Ba4B11O20F (Cmc21) | r2SCAN+D4 | lattice constant a 18.797 Å | lattice constant b 10.677 Å | lattice constant c 8.611 Å; vs measured: a = 18.811, b = 10.715, c = 8.603 Å (296 K, diffraction, on the paper's own axes)
In₂Au (Fm-3m) | revTPSS | elastic constant C33 95.6 GPa | elastic constant C44 24.4 GPa | elastic constant C66 24.4 GPa
α-lithium nitride | RPBE | formation energy -0.28 eV per atom; vs measured: formation enthalpy = -164.6 kJ/mol (298 K)
pyrochlore lanthanum hafnate | r2SCAN+D3 | highest phonon at Γ with LO-TO splitting 762 cm⁻¹
CuNd₂BaO₅ (P4/mbm) | revPBE | formation energy -2.40 eV per atom
SrO₂ (strontium peroxide) (I4/mmm) | revPBE | formation energy -1.71 eV per atom; vs measured: formation enthalpy = -153.2 kcal/mol (tetragonal, 298 K)
malayaite (SnCaSiO₅) | PBE0 | calculated band gap 6.10 eV
SiS2-type beryllium bromide | optB86b-vdW | lattice constant a 5.482 Å | lattice constant b 10.379 Å | lattice constant c 5.534 Å; vs measured: a = 5.569, b = 10.405, c = 5.543 Å (diffraction, on the paper's own axes)
ZrW2O8 (P213) | r2SCANh | elastic constant C33 159 GPa | elastic constant C44 28.4 GPa | elastic constant C66 28.4 GPa; vs measured: C44 = 29.4 GPa (0 K, resonant ultrasound)
matlockite-type lead fluorobromide | BEEF-vdW | bulk modulus 18 GPa
B1 calcium telluride, on the r2SCAN+rVV10 structure | HISS | calculated band gap 2.63 eV; vs measured: optical gap = 4.1 eV
Sb2O5 (C2/c) | PBEsol | formation energy -1.30 eV per atom; vs measured: formation enthalpy = -971.9 kJ/mol (298 K, Barin thermochemical tables)